[HISS] Hf4PdGa (I422): D(E) averaged from about 0.2 eV below to about 0.2 eV above EF = 0.618 states/eV per atom
[OFR2] FeNi2HgN (P4/mmm), fixed FeNi2ZnN cell (remark: doubtful: a control may not isolate what it is meant to, or may not be quite as described): net magnetization = 0.44 Bohr magnetons per atom
[PBEsol] GaAl3AsP3 (P3m1): formation energy from the elements = -0.50 eV/atom
[PBEsol] Ag2AuIn (F-43m): lowest optical-branch frequency at the BZ center (negative for an imaginary mode) = 91.06 cm-1
[HSE06] InCu3S2 (C2/m): mass density = 5.593 g/cm3, ⟨dNN⟩ = 2.427 Å, lattice parameter a = 14.50 Å, unit-cell edge length b = 3.827 Å, c lattice constant = 8.450 Å, ∠(a, c) of the conventional cell = 110.6 deg
[HSE06] HgCl2 (P3m1), on the lattice of HgBr2: theoretical bandgap energy = 3.32 eV [expt.: unstrained HgCl2 (Pnma): band gap = 4.4 eV]
[r2SCAN+D3(BJ)] RbBa2TaO5 (Immm), +0.8% biaxial strain in the (010) plane (remark: without LO-TO splitting): highest Γ-point phonon frequency = 683 cm-1
[PET-MAD-S 1.6 (machine-learned potential)] MgIn2GeN4 (I-42m): G_Hill = 72.25 GPa, E_Hill = 185.9 GPa, second-order elastic constant C11 = 205.4 GPa, second-order elastic constant C12 = 109.2 GPa, second-order elastic constant C13 = 121.4 GPa, second-order elastic constant C33 = 189.3 GPa
[HSEsol] NbMoS3Se (P3m1): D(E) averaged from about 0.2 eV below to about 0.2 eV above EF = 0.379 states/eV per atom
[SOGGA] Ba2Cd2O2SeTe (P3m1): harmonic mean of the directional hole effective masses = 0.334 m0
[LDA] C16 Zr2Ni (I4/mcm): D(E) averaged from about 0.4 eV below to about 0.4 eV above EF = 1.165 states/eV per atom
[r²SCAN] MoCl3 (R-3c): atomic volume = 22.6 Å³/atom [expt.: MoCl3 (C2/c): volume = 22.32 Å³/atom (diffraction)]
[PBEsol] NaHClBr (Cm), +1.5% biaxial strain in the (100) plane: lowest optical-branch frequency at the BZ center (negative for an imaginary mode) = 71.34 cm-1, ⟨ε∞⟩ = 2.578, isotropically averaged refractive index n(λ → ∞) = 1.606
[r2SCAN+SOC] Ta6C3N (R3): formation energy from the elements = -0.79 eV/atom
[TPSSh] YLuNi2Sb2 (P-4m2), 2:2 superlattice: theoretical bandgap energy = 0.45 eV
[optB88-vdW] GaSiS (R-3m), on the lattice of GaGeS: theoretical minimum direct energy gap = 0.384 eV
[PBEsol] Zr4C2TeSe (P-6m2): ρ(300 K) = 17.4 μΩ cm
[LC-ωPBE] SnTiO3 (P21/m): theoretical minimum direct energy gap = 8.232 eV
[HLE16] LiZrPtGa (F-43m): theoretical minimum direct energy gap = 1.111 eV
[PBEsol] K2N3I (P4/mbm): formation energy from the elements = -0.70 eV/atom
[HSE06] CaYCuAl (F-43m), fixed CaYCuGa cell: D(E) averaged from about 0.2 eV below to about 0.2 eV above EF = 0.460 states/eV per atom, mean Fermi velocity ⟨vF⟩ = 5.938 10⁵ m/s
[PET-OMat-S (machine-learned potential)] Co3AsTe4 (I-42m) (remark: without LO-TO splitting): highest Γ-point phonon frequency = 249 cm-1
[HISS+SOC] YScCu2O4 (P-3m1): theoretical minimum direct energy gap = 4.462 eV
[PBEsol] MgCd4Se3Te2 (R3m): Debye temperature from elastic constants = 177.4 K